First-principles data

Pd₂CuSn (space group I4/mmm, tetragonal), ε_biax = -1.5% in the (010) plane by r²SCAN -> lattice constant a 4.094 angstrom, unit-cell parameter c 7.293 angstrom, calculated density 10.74 g/cc, average distance from each atom to its closest neighbor 2.741 angstrom, minimum first-shell coordination distance d_min of Pd 2.741 angstrom, distance from Pd to its farthest first-shell neighbor 2.954 angstrom; vs experiment: unstrained Pd2CuSn (cabriite, Pmmm): density = 11.1 g/cm³
ordered In₀.₇₅Ga₀.₂₅P₀.₇₅Sb₀.₂₅ (space group Pmm2, orthorhombic) by r²SCAN -> lattice constant a 4.197 angstrom, unit-cell parameter b 8.452 angstrom, unit-cell parameter c 5.929 angstrom, calculated density 4.966 g/cc, average distance from each atom to its closest neighbor 2.514 angstrom
BaZrAsPO₈ (space group Cm, monoclinic), ε_biax = -2.4% in the (001) plane by r²SCAN -> lattice constant a 8.375 angstrom, unit-cell parameter b 5.333 angstrom, unit-cell parameter c 8.090 angstrom, calculated density 4.262 g/cc, average distance from each atom to its closest neighbor 1.734 angstrom, minimum first-shell coordination distance d_min of Zr 2.027 angstrom
Be₃ZnO₄ (space group I-42m, tetragonal) by r²SCAN -> lattice constant a 4.029 angstrom, unit-cell parameter c 7.852 angstrom, calculated density 4.075 g/cc, average distance from each atom to its closest neighbor 1.696 angstrom
thortveitite-type In₂Si₂O₇ by r²SCAN -> lattice constant a 6.650 angstrom, unit-cell parameter b 8.634 angstrom, unit-cell parameter c 4.711 angstrom, calculated density 5.009 g/cc, average distance from each atom to its closest neighbor 1.715 angstrom, interaxial angle β in the conventional cell 102.8 degrees; vs experiment: a = 6.626, b = 8.604, c = 4.707 Å (single crystal, 300 K, single-crystal X-ray diffraction, on the paper's own axes), density = 5112 kg/m³, or 5.112 g/cm³
ZrSn₂Se₄Te₂ (space group P3m1, trigonal) by r²SCAN+D3(BJ) -> lattice constant a 3.887 angstrom, unit-cell parameter c 19.21 angstrom, calculated density 5.944 g/cc, average distance from each atom to its closest neighbor 2.760 angstrom, minimum first-shell coordination distance d_min of Se 2.685 angstrom, distance from Se to its farthest first-shell neighbor 2.733 angstrom
In₄Al₂AsPSb₄ (space group C2, monoclinic), at 2 gigapascals by HSE -> lattice constant a 6.152 angstrom, unit-cell parameter b 18.47 angstrom, unit-cell parameter c 6.153 angstrom, calculated density 5.255 g/cc, average distance from each atom to its closest neighbor 2.608 angstrom, minimum first-shell coordination distance d_min of In 2.583 angstrom
Ag4InSn3Sb4 (space group Pm) by GGA-PBEsol (remark: doubtful: the k-mesh, or the interpolation on it, may be too coarse) -> lattice constant a 6.937 angstrom, unit-cell parameter b 5.699 angstrom, unit-cell parameter c 7.014 angstrom
3R-WS2 (space group R3m), +1.2% uniaxial strain along [1-100] by r²SCAN+D3(BJ) -> lattice constant a 3.197 angstrom, unit-cell parameter c 18.51 angstrom, calculated density 7.593 g/cc, average distance from each atom to its closest neighbor 2.405 angstrom, minimum first-shell coordination distance d_min of W 2.405 angstrom, distance from W to its farthest first-shell neighbor 2.416 angstrom; vs experiment: unstrained WS2 (3R, R3m): a = 3.158, c = 18.49 Å, density = 7.73 g/cm³
orthorhombic NiGe (space group Pnma, orthorhombic), ε_biax = +1.6% in the (010) plane by r²SCAN -> lattice constant a 5.368 angstrom, unit-cell parameter b 3.392 angstrom, unit-cell parameter c 5.903 angstrom, calculated density 8.117 g/cc, average distance from each atom to its closest neighbor 2.334 angstrom, minimum first-shell coordination distance d_min of Ge 2.334 angstrom; vs experiment: NiGe (Pnma): a = 5.381, b = 3.428, c = 5.811 Å (on the paper's own axes)
B11 TiAu (space group P4/nmm, tetragonal) by r²SCAN -> lattice constant a 3.325 angstrom, unit-cell parameter c 6.087 angstrom, calculated density 12.08 g/cc, average distance from each atom to its closest neighbor 2.719 angstrom, minimum first-shell coordination distance d_min of Ti 2.719 angstrom, distance from Ti to its farthest first-shell neighbor 3.325 angstrom; vs experiment: a = 3.335, c = 6.028 Å
Sn2Ge3C (space group Imm2) by GGA-PBEsol -> lattice constant a 3.893 angstrom, unit-cell parameter b 11.87 angstrom, unit-cell parameter c 5.684 angstrom, calculated density 5.910 g/cc, average distance from each atom to its closest neighbor 2.228 angstrom
ZnAsP (space group I2₁2₁2₁, orthorhombic) by r²SCAN -> lattice constant a 4.295 angstrom, unit-cell parameter b 7.193 angstrom, unit-cell parameter c 7.753 angstrom, calculated density 4.750 g/cc, average distance from each atom to its closest neighbor 2.357 angstrom
ordered BeSnP₁.₅Sb₀.₅ (space group C2, monoclinic) by r²SCAN -> lattice constant a 12.44 angstrom, unit-cell parameter b 5.585 angstrom, unit-cell parameter c 5.572 angstrom, calculated density 4.492 g/cc, average distance from each atom to its closest neighbor 2.312 angstrom, interaxial angle β in the conventional cell 116.1 degrees
LaYIr₂B₂N₂ (space group P4mm, tetragonal) by r²SCAN -> lattice constant a 3.802 angstrom, unit-cell parameter c 7.522 angstrom, calculated density 10.11 g/cc, average distance from each atom to its closest neighbor 1.894 angstrom
La₄NiPt₃Si₄ (space group C2, monoclinic) by r²SCAN -> lattice constant a 6.015 angstrom, unit-cell parameter b 14.45 angstrom, unit-cell parameter c 6.016 angstrom, calculated density 8.335 g/cc, average distance from each atom to its closest neighbor 2.640 angstrom, interaxial angle β in the conventional cell 90.81 degrees
RuN₂ (space group Pnnm, orthorhombic) by GGA-PBEsol -> lattice constant a 4.061 angstrom, unit-cell parameter b 4.858 angstrom, unit-cell parameter c 2.673 angstrom, calculated density 8.128 g/cc, average distance from each atom to its closest neighbor 1.575 angstrom, minimum first-shell coordination distance d_min of Ru 2.042 angstrom; vs experiment: a = 4.073, b = 4.888, c = 2.707 Å (on the paper's own axes)
MnPt7 (space group I4/mmm) by GGA-PBEsol -> lattice constant a 5.509 angstrom, unit-cell parameter c 7.820 angstrom, calculated density 19.88 g/cc, average distance from each atom to its closest neighbor 2.755 angstrom
CdHg₂Te₃ (space group P3m1, trigonal) by r²SCAN -> lattice constant a 4.647 angstrom, unit-cell parameter c 11.37 angstrom, calculated density 7.002 g/cc, average distance from each atom to its closest neighbor 2.842 angstrom
Rb2AcYTe4 (space group P2/m) by r²SCAN -> lattice constant a 8.160 angstrom, unit-cell parameter b 4.701 angstrom, unit-cell parameter c 8.944 angstrom, calculated density 5.064 g/cc, average distance from each atom to its closest neighbor 3.307 angstrom, interaxial angle β in the conventional cell 107.6 degrees
Mo₅RuPtAl (space group Pmm2, orthorhombic) by GGA-PBEsol -> lattice constant a 4.892 angstrom, unit-cell parameter b 4.911 angstrom, unit-cell parameter c 4.945 angstrom, calculated density 11.22 g/cc, average distance from each atom to its closest neighbor 2.484 angstrom
KAgSe (space group P6₃/mmc, hexagonal) by HSE -> lattice constant a 4.548 angstrom, unit-cell parameter c 9.379 angstrom, calculated density 4.467 g/cc, average distance from each atom to its closest neighbor 2.924 angstrom; vs experiment: KAgSe (PbFCl type, P4/nmm): density = 4.84 g/cm³ (X-ray density, X-ray diffraction)
Ag₃NbSe₂Te₂ (space group Cmm2, orthorhombic) by r²SCAN -> lattice constant a 8.671 angstrom, unit-cell parameter b 9.171 angstrom, unit-cell parameter c 6.296 angstrom, calculated density 5.503 g/cc, average distance from each atom to its closest neighbor 2.590 angstrom
NaCrTiS₄ (space group Cm, monoclinic), at 2.5 gigapascals by GGA-PBEsol -> lattice constant a 13.44 angstrom, unit-cell parameter b 3.405 angstrom, unit-cell parameter c 5.726 angstrom, calculated density 3.212 g/cc, average distance from each atom to its closest neighbor 2.394 angstrom
HfIr₄Al₃ (space group P4/mmm, tetragonal) by GGA-PBEsol -> lattice constant a 4.163 angstrom, unit-cell parameter c 6.644 angstrom, calculated density 14.83 g/cc, average distance from each atom to its closest neighbor 2.632 angstrom
V3Ge (space group P4/mmm) by r²SCAN -> lattice constant a 3.986 angstrom, unit-cell parameter c 3.353 angstrom, calculated density 7.028 g/cc, average distance from each atom to its closest neighbor 2.604 angstrom
Y₂ZnIn (space group P4/mmm, tetragonal) by r²SCAN -> lattice constant a 3.635 angstrom, unit-cell parameter c 7.417 angstrom, calculated density 6.067 g/cc, average distance from each atom to its closest neighbor 3.133 angstrom, minimum first-shell coordination distance d_min of Y 3.095 angstrom, distance from Y to its farthest first-shell neighbor 3.970 angstrom
BaCa₂Br₆ (space group P-31m, trigonal), uniaxial strain ε = -1.2% along [0001] by HSE -> lattice constant a 7.502 angstrom, unit-cell parameter c 6.886 angstrom, calculated density 3.448 g/cc, average distance from each atom to its closest neighbor 2.943 angstrom, minimum first-shell coordination distance d_min of Br 2.905 angstrom, distance from Br to its farthest first-shell neighbor 3.248 angstrom
SrY₂F₈ (space group C2/m, monoclinic), uniaxial strain ε = -1% along [001] by r²SCAN -> lattice constant a 6.900 angstrom, unit-cell parameter b 10.27 angstrom, unit-cell parameter c 4.162 angstrom, calculated density 4.803 g/cc, average distance from each atom to its closest neighbor 2.275 angstrom, minimum first-shell coordination distance d_min of Sr 2.534 angstrom
PbSbO₂I (space group Cmcm, orthorhombic) by r²SCAN -> lattice constant a 5.802 angstrom, unit-cell parameter b 13.76 angstrom, unit-cell parameter c 5.566 angstrom, calculated density 7.293 g/cc, average distance from each atom to its closest neighbor 2.463 angstrom, mean nearest-neighbour (NN) distance of antimony for a coordination number of 4 2.121 angstrom
SnGe₄Si (space group Imm2, orthorhombic), at 1.5 gigapascals by HSE -> lattice constant a 4.061 angstrom, unit-cell parameter b 4.072 angstrom, unit-cell parameter c 17.26 angstrom, calculated density 5.087 g/cc, average distance from each atom to its closest neighbor 2.464 angstrom, minimum first-shell coordination distance d_min of Sn 2.552 angstrom
Li₄CuNBrCl (space group Imm2, orthorhombic), ε_biax = -1% in the (010) plane by r²SCAN -> lattice constant a 3.612 angstrom, unit-cell parameter b 6.159 angstrom, unit-cell parameter c 11.63 angstrom, calculated density 2.833 g/cc, average distance from each atom to its closest neighbor 2.088 angstrom, minimum first-shell coordination distance d_min of Li 1.972 angstrom